PBE predicts that the (11-20) surface of PbSnSe2 in R-3m (4.3 Å film) has a calculated electronic band gap of 1.22 eV. PBEsol predicts that SnSiO4(100) in I-4, #82 (5.3 Å thin film) has an EA of 5.18 eV. optB86b-vdW gives the (10-10) surface of hcp Sr in P63/mmc (14.5 Å film) (remark: doubtful: it includes the strain energy of another functional's geometry) a surface formation energy of 0.42 J m-2. LDA predicts that ZnGeN2(11-20) in R3m, #160 (4.8 Å thin film) has an ionization potential (IP) of 5.83 eV. PBE+D3(BJ) predicts that PbCsBr2Cl in P4/mmm, #123 has a cell volume per atom of 39.9 Å3/atom. LAK gives a neutral Zr vacancy (site 1 of 2) in HfZr3Ti2N6 in P-3m1 (48-atom cell) a mean density of states in a window of roughly ±0.4 eV centred on EF of 0.317 states/eV per atom. PBEsol predicts that Nb2TiN3 in Cmcm, #63 has a Debye temperature from elastic constants of 769.2 K. PBE gives FeNi(100) in C2/m, #12 (12.3 Å thin film) a net magnetic moment μ of 1.68 μB/atom. PBE+D3(BJ) predicts that SnPtS3Se in Pm has an electron band mass of 0.74 m₀. PBEsol+D3 predicts that GeSiO4 in P-421m, #113 has a calculated electronic band gap of 2.96 eV. LDA gives the (100) surface of Ga2AlAs3 in Imm2 (10.0 Å film) an ionization potential (IP) of 5.27 eV. HSE06 gives MgGeN2(11-20) in P3m1, #156 (9.7 Å thin film) an EA of 3.75 eV. r2SCAN predicts that the (100) surface of Cu3SbSe4 in I-42m (5.7 Å film) has a calculated electronic band gap of 0.00 eV. In experiments on bulk Cu3SbSe4 (I-42m), the band gap is 0.31 eV (298 K). RPBE predicts that indium at the silicon position (site 3 of 3) in moissanite-6H (SiC) (1-in-24 replacement) (remark: doubtful: it includes the strain energy of another functional's geometry) has a substitutional energy of 4.18 eV. PBE predicts that MoW2Si6(001) in Immm, #71 (14.5 Å thin film) has a mean density of states in a window of roughly ±0.2 eV centred on EF of 0.435 states/eV per atom. WC gives Ti3TaN4 in P-3m1, #164 a mean density of states in a window of roughly ±0.4 eV centred on EF of 0.601 states/eV per atom. PBE gives Zn substituting for Al (site 3 of 3) in InGaAl3As5 in R3m (1 in 12) a substitutional energy of 1.02 eV. PBEsol gives NiAs-type ScTe(10-10) in P63/mmc, #194 (7.0 Å thin film) a surface formation energy of 0.68 J m-2. HSE06@PBE predicts that NbYO4 in P2/c, #13 has a calculated electronic band gap of 5.39 eV. In experiments on NbYO4 (monoclinic fergusonite, C2/c), the band gap is 4.55 eV (powder, UV-vis diffuse reflectance). PBEsol predicts that a neutral strontium-site vacancy (site 1 of 2) in ZrHfSrBaO6 in P4/mmm, #123 (supercell size: 40 atoms) has an average outward displacement of the defect's nearest neighbors of 0.105 angstrom and a largest atomic shift in the host crystal of 0.171 angstrom. AM05 gives AlIn2P2As in P3m1, #156 a calculated minimum direct band gap of 0.490 eV. revPBE predicts that a (11-20)-oriented surface of breithauptite (NiSb) (7.8 Å thin film) has a mean density of states in a window of roughly ±0.4 eV centred on EF of 0.636 states/eV per atom. r2SCAN+D4 gives a neutral aluminum-site vacancy (next to 2 As and 2 P) in Al2GaPAs2 in Cm, #8 (relative to the pure elements, supercell of 36 atoms) (remark: doubtful: it includes the strain energy of another functional's geometry) a ΔEf of 4.98 eV. r2SCAN+D4 gives Al2GaAs3(11-20) in P3m1, #156 (8.0 Å thin film) an ionization potential (IP) of 5.51 eV. LDA predicts that SnPb4Se5(010) in R-3m, #166 (8.6 Å thin film) has an ionization potential (IP) of 4.74 eV. PBE gives Pb2SeTe(11-20) in R-3m, #166 (6.6 Å thin film) a calculated electronic band gap of 0.00 eV. Experiment gives bulk PbSe0.5Te0.5 (alloy, Fm-3m) a band gap of 0.3 eV (300 K, optical gap). r2SCAN gives SnGeCSi9 in Cm, #8 a cell volume per atom of 19.5 Å3/atom. PBEsol gives arsenic at the germanium position (site 6 of 6) in SiGe in P1, #1 (1-in-24 replacement) a calculated maximum gap around the Fermi energy of 0.354 eV and a calculated HOMO-LUMO gap of 0.000 eV. As measured, Si0.5Ge0.5 (alloy, amorphous) has an optical gap of 1.45 eV (film, hydrogenated a-Si,Ge:H, about 50 at.% Ge, glow discharge, Tauc plot). PBEsol gives tetragonal MgF2(110) (16.4 Å thin film) an EA of 2.92 eV. HSE06 predicts that NaHS in P21/m, #11 has a calculated maximum gap around the Fermi energy of 4.487 eV and a calculated HOMO-LUMO gap of 4.487 eV. r2SCAN gives Ta3CN2 in R32, #155 a density of 14.70 g cm⁻³, a mean NN distance of 2.235 angstrom, a lattice parameter a of 5.147 angstrom, a c-axis length of 8.613 angstrom, an average distance between N and its 6 nearest neighbours of 2.237 angstrom and an average distance between C and its 6 nearest neighbours of 2.236 angstrom. SevenNet-l3i5 (machine-learned potential) gives Ge2ScGaTe5 in P3m1 (remark: doubtful: it includes the strain energy of another functional's geometry) a formation energy referenced to the P-3m1 phases of Ge2Ga2Te5 and Ge2Sc2Te5 of -12.02 meV atom⁻¹.